Ba₂GeBi₂ [C2/m]; r²SCAN; volume: 37.5 Å³ per atom
W₂Co₃Ni₃ [R32]; SevenNet-0 (machine-learned potential); volume: 12.1 Å³ per atom
Sr2ScBiO6 [P21/c]; GGA-PBEsol; volume: 13.7 Å³ per atom
Zr₄S₃OH₄Br₄ [R3m]; SevenNet-l3i5+D3(BJ) (machine-learned potential); volume: 18.1 Å³ per atom
Ca₄Pt₃ [R3̄m]; r2SCAN+SOC; volume: 23.7 Å³ per atom
Sr₃NiAg [C2/m]; r²SCAN; volume: 35.7 Å³ per atom
Ge₂Bi₂Se₅ [Cm]; GGA-PBEsol; volume: 26.4 Å³ per atom
Hf4Ti8Bi3Sb [Cm]; GGA-PBEsol; volume: 19.7 Å³ per atom
SrPt₃Ga₂ [P6/mmm]; SevenNet-0 (machine-learned potential); volume: 18.9 Å³ per atom
Nb₅W₃ [Cmmm]; MACE-MPA-0 (machine-learned potential); volume: 17.3 Å³ per atom
Ti2Pd5 [C2/c]; GGA-PBEsol; volume: 14.8 Å³ per atom
SrHSBr [P6₃mc]; PET-OMAD-S (machine-learned potential); volume: 27.1 Å³ per atom
AgCuIn₄ [P4/mmm]; r²SCAN; volume: 22.4 Å³ per atom
Ag4Si2SeSTe4 [Cm]; GGA-PBEsol; volume: 26.6 Å³ per atom
SnZnHg₂S₄ [P4̄2m]; r²SCAN; volume: 25.9 Å³ per atom
ordered Sr₀.₅Ca₁.₅RuGa [Cm]; HSE03; volume: 29.9 Å³ per atom
SnO2 [Pnma]; rigid-ion Morse (force field); volume: 13.6 Å³ per atom [expt.: SnO2 (P42/mnm): volume 11.91 Å³/atom (diffraction)]
ordered Cd₀.₅Mg₀.₃₇₅Zn₀.₁₂₅O [P1]; MACE-MPA-0 (machine-learned potential); volume: 14.4 Å³ per atom
Hf2ZrNi4Ge2Si2 [Imm2]; PET-OMat-S (machine-learned potential); volume: 14.6 Å³ per atom
Rb₂OsCl₄Br₂ [I4/mmm]; SevenNet-l3i5 (machine-learned potential); volume: 31.7 Å³ per atom
IrAl₂ [Cmcm]; MACE-MPA-0 (machine-learned potential); volume: 15.3 Å³ per atom
ordered In₀.₂₅Al₀.₇₅As₀.₅P₀.₅ [Pmm2]; WC; volume: 22.8 Å³ per atom
TlIn₂WO₃F₃ [R3]; PET-OMat-S (machine-learned potential); volume: 19.0 Å³ per atom
AgAu₂VSe₄ [P4̄2m]; HSE; volume: 28.6 Å³ per atom
PtPdNi₂Si₃Ge [Pm]; MACE-MPA-0 (machine-learned potential); volume: 13.9 Å³ per atom
CrB-type ScSi; r²SCAN; volume: 18.1 Å³ per atom
BaVSn₂F₈ [P1̄]; r²SCAN; volume: 16.3 Å³ per atom
rock-salt MgSe; AM05; volume: 20.7 Å³ per atom
CoNiPt₂ [P4/mmm]; PET-OMat-S (machine-learned potential); volume: 13.4 Å³ per atom
AgAuC2N2S2 [Cc]; r²SCAN; volume: 18.9 Å³ per atom
ordered LiAl₀.₂₅Ga₀.₇₅Se₂ [I4̄m2]; GGA-PBEsol; volume: 22.7 Å³ per atom
Mg4IrCu2 [R-3m]; r²SCAN; volume: 16.8 Å³ per atom